Computed values

When CdZn4S4Te (space group R3m) (on the lattice of MgZn4S4Te) is calculated with PBEsol, the lowest Γ-point phonon frequency excluding acoustic modes (imaginary reported as negative) is 31.95 cm-1. When Ni4TaHfSi4 (space group Cmmm) (under 10 GPa pressure) is calculated with PBEsol, the lowest Γ-point phonon frequency excluding acoustic modes (imaginary reported as negative) is 100.0 cm-1. When Pb2Cd2S3Se (space group R-3m) is calculated with PBEsol, the average volume per atom is 23 A^3/atom. When Zn2CaSrSi2 (space group P-3m1) is calculated with r2SCAN, the ρλ along the c-axis is 135.3 10⁻¹⁶ Ω m². We ran LDA on AlGa3AsSb3 (space group Pmm2) and found that its average volume per atom is 26 A^3/atom. We ran r2SCAN+SOC on Sc3BiSeTe5 (space group Cm) and found that its hole effective mass m_h* harmonically averaged over directions is 0.506 m_e. When Al2GaIn3P2As4 (space group P1) is calculated with PBEsol (remark: doubtful), the average high-frequency dielectric constant is 11.69 and the zero-frequency electronic refractive index (directional average) is 3.419. When W2V (space group C2/m) is calculated with SevenNet-0 (machine-learned potential), the average volume per atom is 15 A^3/atom. When Gd2BiO2 (space group I4/mmm) (+1% uniaxial strain along [001]) is calculated with PBEsol+U, the net magnetic moment μ is 2.8 Bohr magnetons per atom. When Ba3Bi2Se6 (space group R-3m) is calculated with PBEsol (remark: doubtful: it includes the strain energy of another functional's geometry), the formation enthalpy is -1.2 eV per atom. We ran HSE06 on rocksalt ZrC ((110) plane strained biaxially by +3%) and found that its lowest Γ-point phonon frequency excluding acoustic modes (imaginary reported as negative) is 329.6 cm-1. When AlRuTa2 (space group Immm) (at the lattice parameters of Mo2RuAl) is calculated with MS0, the density of states within about 0.2 eV of the Fermi energy is 0.598 states/eV per atom and the average Fermi velocity is 4.350 10⁵ m/s. When GaCu2Ba (space group C2/m) is calculated with HSE06 (remark: doubtful), the density of states within about 0.4 eV of the Fermi energy is 0.494 states/eV per atom. We ran PBEsol on RbAuSe2O8 (space group P-1) and found that its static relative permittivity is 8. When HfRuNiSi2 (space group I-4m2) is calculated with r2SCAN, the formation enthalpy is -0.8 eV per atom. When GaAlP2O8 (space group C2) is calculated with HSE06+BSE, the binding energy of the first direct exciton is 1.609 eV, the energy of the lowest optically active exciton is 5.649 eV and the refractive index at 589 nm including excitonic effects is 1.544. When GaAsO3 (space group R3m) is calculated with PBEsol, the computed smallest direct gap is 3.341 eV. When CuAg2SbS4 (space group I-4) (at the lattice parameters of Ag2CuAsS4) is calculated with PBEsol, the computed band gap is 0.0 eV. When LaLuZrGa2 (space group I-4m2) (at 8 GPa) is calculated with optB88-vdW, the average volume per atom is 22 A^3/atom. We ran TM on LaPdSn (space group P-62m) (+4.5% uniaxial strain along [11-20]) and found that its density of states within about 0.2 eV of the Fermi energy is 0.301 states/eV per atom. We ran MACE-MPA-0 (machine-learned potential) on Ta3Ru4Cu (space group Pmmm) and found that its bulk modulus is 257 GPa. When BaSr2Zn (space group I4/mmm) is calculated with r2SCAN, the average volume per atom is 44 A^3/atom. When Ca4Po3Te (space group Pm-3m) ((001) plane strained biaxially by +2.4%) is calculated with DD-r2SCANH, the computed smallest direct gap is 2.716 eV. When ZrS3 (space group P21/m) is calculated with HISS+SOC, the computed smallest direct gap is 2.454 eV. When it is measured, the smallest direct gap is 2.57 eV (ZrSe3 type, single crystal, E perpendicular to b, optical absorption). When W3Mo5 (space group P-4m2) is calculated with PET-OMAD-S (machine-learned potential), the isotropic shear modulus μ (Hill approximation) is 102.5 GPa, the Young's modulus (Voigt–Reuss–Hill average) is 273.4 GPa, the elastic constant C11 is 405.7 GPa, the elastic constant C12 is 220.1 GPa, the elastic constant C13 is 193.9 GPa and the elastic constant C33 is 434.2 GPa. When BiYK2S4 (space group P2/m) (+1.5% [100] uniaxial strain) is calculated with GW (G0W0@r2SCAN), the computed band gap is 3.3 eV. When BeMg3N2O (space group P4/mmm) is calculated with PBEsol, the bulk modulus is 133 GPa. When Rb2SeCl4Br2 (space group I4/mmm) is calculated with r2SCAN+D4, the average high-frequency dielectric constant is 3.590, the zero-frequency electronic refractive index (directional average) is 1.895 and the birefringence Δn (n_e − n_o) is 0.128. We ran PBEsol on SC16 GaAs (space group Pa-3) ((111) plane strained biaxially by +1.5%) and found that its average volume per atom is 21 A^3/atom. As measured, unstrained GaAs (F-43m) has a volume of 22.59 Å³/atom (diffraction). We ran PBEsol on Ta3W5N8 (space group C2/m) and found that its average volume per atom is 10 A^3/atom. We ran mBEEF on c-Zr3N4 (space group I-43d) and found that its average volume per atom is 11 A^3/atom. Experiment gives it a volume of 10.94 Å³/atom (diffraction). We ran HSEsol on SnAlCo2Fe8 (space group I4/mmm) and found that its net magnetic moment μ is 2.2 Bohr magnetons per atom.